First-principles data

r2SCAN meta-GGA run on orthorhombic AlMgNO (Pca2₁, no. 29) finished: E_f = -2.22 eV atom⁻¹
r2SCAN meta-GGA run on cubic Cu₃Mn (Pm3̄m, no. 221) finished: E_f = 0.01 eV atom⁻¹
r2SCAN meta-GGA run on orthorhombic GeN₅TaY₂ (Cmc2₁, no. 36) finished: E_f = -1.31 eV atom⁻¹
r2SCAN meta-GGA run on Ba2ZnOsO6 (Fm-3m) finished: E_f = -2.15 eV atom⁻¹
r2SCAN+U run on monoclinic AsFeO₄ (P2₁/c, no. 14) finished: E_f = -1.54 eV atom⁻¹; vs measured: formation enthalpy = -899 kJ/mol (298.15 K, calorimetry)
r2SCAN meta-GGA run on chalcopyrite-type LiN₂P finished: E_f = -0.96 eV atom⁻¹
r2SCAN meta-GGA run on orthorhombic O₃SrTa (Pnma, no. 62) finished: E_f = -3.12 eV atom⁻¹
r2SCAN meta-GGA run on monoclinic F₆K₂Zr (C2/c, no. 15) finished: E_f = -3.70 eV atom⁻¹
r2SCAN+U run on β-NiO₄U finished: E_f = -2.52 eV atom⁻¹
r2SCAN+rVV10 run on tetragonal AgCl₃Cs (I4/mmm, no. 139) finished: E_f = -1.41 eV atom⁻¹
r2SCAN+rVV10 run on 2H-MoSSe (P6₃mc, no. 186) finished: E_f = -0.87 eV atom⁻¹
r2SCAN meta-GGA run on tetragonal As₂F₂OSr₂Ti₂ (I4/mmm, no. 139) finished: E_f = -2.64 eV atom⁻¹
r2SCAN meta-GGA run on FeV2S4 (C2/m) finished: E_f = -1.03 eV atom⁻¹
r2SCAN meta-GGA run on monoclinic Bi₄O₁₁V₂ (Cm, no. 8) finished: E_f = -1.85 eV atom⁻¹
r2SCAN meta-GGA run on hexagonal CuLuO₂ (P6₃/mmc, no. 194) finished: E_f = -2.58 eV atom⁻¹
r2SCAN meta-GGA run on BiGeSbO6 (P-31c) finished: E_f = -1.61 eV atom⁻¹
r2SCAN meta-GGA run on YbF3 (Pnma) finished: E_f = -4.12 eV atom⁻¹; vs measured: formation enthalpy = -1657 kJ/mol (orthorhombic)
r2SCAN meta-GGA run on monoclinic BeLiN (P2₁/c, no. 14) finished: E_f = -1.00 eV atom⁻¹
r2SCAN meta-GGA run on Ba3SrTa2O9 (P-3m1) finished: E_f = -3.27 eV atom⁻¹
r2SCAN+rVV10 run on orthorhombic K₂P₂S₆ (Immm, no. 71) finished: E_f = -0.80 eV atom⁻¹
r2SCAN meta-GGA run on orthorhombic AgSTl (Pnma, no. 62) finished: E_f = -0.29 eV atom⁻¹; vs measured: formation enthalpy = -72.91 kJ/mol (298 K, EMF)
r2SCAN+rVV10 run on RbNdTe4 (P4/nbm) finished: E_f = -1.15 eV atom⁻¹
r2SCAN meta-GGA run on hexagonal InLaO₃ (P6₃/mmc, no. 194) finished: E_f = -2.77 eV atom⁻¹
r2SCAN meta-GGA run on orthorhombic perovskite CaS₃Zr finished: E_f = -2.04 eV atom⁻¹
r2SCAN meta-GGA run on tetragonal As₂Pa (P4/nmm, no. 129) finished: E_f = -1.06 eV atom⁻¹
r2SCAN meta-GGA run on orthorhombic BaO₂Zn (Pnma, no. 62) finished: E_f = -2.22 eV atom⁻¹
r2SCAN meta-GGA run on BiV3O9 (C2221) finished: E_f = -2.27 eV atom⁻¹
r2SCAN+U+rVV10 run on monoclinic B₂F₈Fe (C2/m, no. 12) finished: E_f = -2.88 eV atom⁻¹
r2SCAN+U run on Ag2CoAlF7 (P-1) finished: E_f = -2.50 eV atom⁻¹
r2SCAN+U run on monoclinic AgCrO₈S₂ (C2/m, no. 12) finished: E_f = -1.58 eV atom⁻¹
r2SCAN meta-GGA run on orthorhombic Ba₄O₈RhSb (Cmmm, no. 65) finished: E_f = -2.37 eV atom⁻¹
r2SCAN meta-GGA run on orthorhombic STa₂ (Pbcm, no. 57) finished: E_f = -0.71 eV atom⁻¹